Computed values

With PBE, we obtain for Os₃La₄ (space group No. 220) a volume of 26 Å³ per atom.

Calculations on Ag₅LaBa₂S₆ (space group No. 12) with r2SCAN+rVV10 yield a volume of 23 Å³ per atom. Measurements on it find a volume of 23.47 Å³/atom (diffraction).

Calculations on GaFeAs₂ (space group No. 122) with r2SCAN yield a volume of 22 Å³ per atom.

With rev-vdW-DF2, we obtain for cubic RbGeBr3 (space group Pm-3m) a volume of 33 Å³ per atom. As measured, RbGeBr3 (Pna21) has a volume of 34.80 Å³/atom (diffraction).

Calculations on Fe₃CuBa₄O₁₂ (space group No. 229) with r2SCAN+U yield a volume of 12 Å³ per atom.

With r2SCAN, we obtain for Cs3(B12H12)Br (space group R-3m) a volume of 13 Å³ per atom.

With r2SCAN+rVV10, we obtain for ilmenite cadmium titanium oxide (space group No. 148) a volume of 12 Å³ per atom. In experiments on CdTiO3 (R-3), the volume is 11.85 Å³/atom (diffraction).

Calculations on K3Bi2(PO4)3 (space group P63/m) with r2SCAN yield a volume of 15 Å³ per atom. When K3Bi2(PO4)3 (C2/c) is measured, the volume is 14.39 Å³/atom (293 K, diffraction).

With vdW-DF-cx, we obtain for CuI (cuprous iodide) (space group No. 8) a volume of 27 Å³ per atom. Experiment gives CuI (F-43m) a volume of 29.08 Å³/atom (diffraction).

With r2SCAN, we obtain for AlCdBO₄ (space group No. 82) a volume of 11 Å³ per atom.

With r2SCAN, we obtain for Ni₈Co₉La₂ (space group No. 166) a volume of 13 Å³ per atom.

With r2SCAN+U, we obtain for Nb₂CeO₆ (space group No. 51) a volume of 14 Å³ per atom.

With r2SCAN+U, we obtain for BeNi2F9 (space group P1) a volume of 10 Å³ per atom.

Calculations on Lu₂O₂Te (space group No. 164) with r2SCAN+rVV10 yield a volume of 18 Å³ per atom.

Calculations on BaTiP₂O₈ (space group No. 12) with r2SCAN yield a volume of 14 Å³ per atom.

With r2SCAN, we obtain for OsGeP₄ (space group No. 15) a volume of 16 Å³ per atom.